Simulation summary

crystal, symmetry, system, theory, remark, result, measured
La₃N₂Sb, "Pmmn, no. 59", -, DFT-HSE06, -, calculated smallest valence-to-conduction band separation at the same k-point 0.22 eV; calculated band gap with SOC 0.24 eV, -
CdO₄Sb₂, "P4₂/mbc, no. 135", -, DFT-r2SCAN, -, calculated bandgap 3.06 eV, -
AsMgPSn, "I2₁2₁2₁, no. 24", -, DFT-HSE06, -, calculated bandgap 1.68 eV, -
Cu₈S₆Sn, "Pmn2₁, no. 31", -, DFT-HSE06, -, calculated smallest valence-to-conduction band separation at the same k-point 1.33 eV; calculated band gap with SOC 1.33 eV; crystallographic density D_x 5.12 g/cm^3; energy relative to the most stable decomposition products 61 meV atom⁻¹, -
N₂OTi₂, "P1, no. 1", -, DFT-r2SCAN, -, shear modulus 115 GPa; Young's modulus (Y) 295 GPa, -
Fe₂Si₃Y₃, "Cmcm, no. 63", -, DFT-r2SCAN, -, calculated bandgap 0.00 eV, -
η-N₃Ta₂, -, single sulfur impurity atom, DFT-r2SCAN, -, E_sol(S_N) 0.93 eV; heat of solution of sulfur on the nitrogen sublattice at the solubility limit 1.91 eV; volume change per S atom substituting for N 9.6 Å^3, -
BeCd₂O₃, "Cmc2₁, no. 36", -, r2SCANh, -, formation energy from the elements -1.75 eV atom⁻¹, -
AlO₃V, "R-3, no. 148", -, r2SCAN+U+rVV10, the magnetic order is undecided, maximum on-site magnetic moment 1.48 μB; J_s 0.00 T, -
Ge₂TaZr₂, "P4/mbm, no. 127", -, DFT-PBEsol, -, formation energy from the elements -0.80 eV atom⁻¹, -
AgGa₃Y₃, "C2/m, no. 12", "neutral Ga vacancy (V_Ga), at the Ga-rich extreme", DFT-r2SCAN, -, formation energy 1.89 eV, -
Ta2PdS6, C2/m, -, "derived from HSE06, and from the study of doping limits (r2SCAN+rVV10, against HSE06's band edges)", -, separation of the n-type and p-type Fermi-level pinning energies 1.63 eV, -
ilmenite-type MnNiO₃, "R-3, no. 148", -, DFT-r2SCAN, -, formation energy from the elements -1.75 eV atom⁻¹, -
Bi₄Nd₅Te(310) slab, "I4/m, no. 87", -, r2SCAN+rVV10, -, surface energy 0.65 J m-2, -
Al₃O₂Sc₉, "P-3m1, no. 164", -, r2SCAN+rVV10, -, V/N 18.1 Å³ per atom, -
O₆Sn₃W, "R-3, no. 148", -, DFT-r2SCAN, -, B_0 68 GPa, -
orthorhombic magnesium silicon nitride(100) slab, "Pna2₁, no. 33", -, the study of adsorption in HSE06 (starting from r2SCAN+rVV10's structures), -, E_ads of CO (HSE06) -0.94 eV, -
F₄₈Pb₇Rb₂₄Sn, "P-1, no. 2", -, DFT-r2SCAN, -, crystallographic density D_x 4.57 g/cm^3; energy relative to the most stable decomposition products 21 meV atom⁻¹; cohesive energy of the solid 3.79 eV atom⁻¹, -
AgInMg₂Te₄, "I-42m, no. 121", substitutional Cd impurity at the In site (Cd_In), a hydrogen-like model (on r2SCAN+rVV10's band mass), a hydrogen-like estimate, "acceptor transition level relative to the valence band maximum 0.15 eV; trap depth of the deepest defect level, relative to the nearest band edge 0.15 eV", -
Ti3Nb2Ga3, P63/mcm, (10-12) surface, DFT-r2SCAN, -, surface energy 2.04 J m-2, -
Al₂Hf, "Fd-3m, no. 227", -, DFT-r2SCAN, -, shear modulus 107 GPa; Young's modulus (Y) 250 GPa, -
Cu2InGaS4, I-42m, -, r2SCAN+rVV10, -, crystallographic density D_x 4.66 g/cm^3; energy relative to the most stable decomposition products 3 meV atom⁻¹; cohesive energy of the solid 3.95 eV atom⁻¹, -
Li₃Ni₅O₁₀, "P1, no. 1", -, r2SCAN+U, -, B_0 110 GPa, -
mercurous tungstate, "C2/c, no. 15", -, DFT-HSE06, -, calculated smallest valence-to-conduction band separation at the same k-point 2.94 eV; calculated band gap with SOC 2.79 eV, -
ScHf2Sb, Cmcm, -, r2SCAN+rVV10, -, magnetic moment per atom 0.00 Bohr magnetons per atom, -
K₂S₂Zn, "Ibam, no. 72", -, DFT-HSE06, -, calculated smallest valence-to-conduction band separation at the same k-point 3.91 eV, "band gap 3.9 eV (powder, diffuse reflectance)"
6H-SrMnO3, P63/mmc, -, "harmonic phonons (r2SCAN, with PBEsol+U's Born charges)", -, "r2SCAN wavenumber of the lowest Γ-point optical phonon (negative when imaginary) 31 cm^-1; r2SCAN wavenumber of the highest optical mode at Γ excluding the non-analytical term 815 cm^-1; lowest r2SCAN vibrational frequency among modes that double the unit cell (negative for an imaginary mode) 29 cm^-1; largest-magnitude imaginary frequency in the r2SCAN phonon spectrum (shown as negative, 0 if none) -17 cm^-1; maximum phonon energy ħω_max (r²SCAN) 815 cm^-1", "SrMnO3 (Pm-3m): highest zone-centre phonon 508 cm⁻¹ (polycrystal, 95.8% dense, 80 K, Raman)"
SiZr₃(201) slab, "P4₂/n, no. 86", -, r2SCAN+rVV10, -, vacuum work function 3.55 eV, -
CaCuSn₃(131) slab, "Cmmm, no. 65", -, RPBE, -, DFT-RPBE adsorption energy E_ad of molecularly adsorbed NH₃ -0.65 eV, -
La₃NdO₆, "R-3, no. 148", -, DFT-r2SCAN, -, energy of the self-trapped hole level above the valence band maximum 1.30 eV; self-trapping energy E_ST of a hole 0.477 eV, -
AgAlCd₂S₄, "I-42m, no. 121", -, r2SCAN+rVV10, -, crystallographic density D_x 4.41 g/cm^3; energy relative to the most stable decomposition products 0 meV atom⁻¹; cohesive energy of the solid 3.58 eV atom⁻¹, -
WTe7S16, R-3m, -, HSE06+D3, -, magnetic moment per atom 0.08 Bohr magnetons per atom, -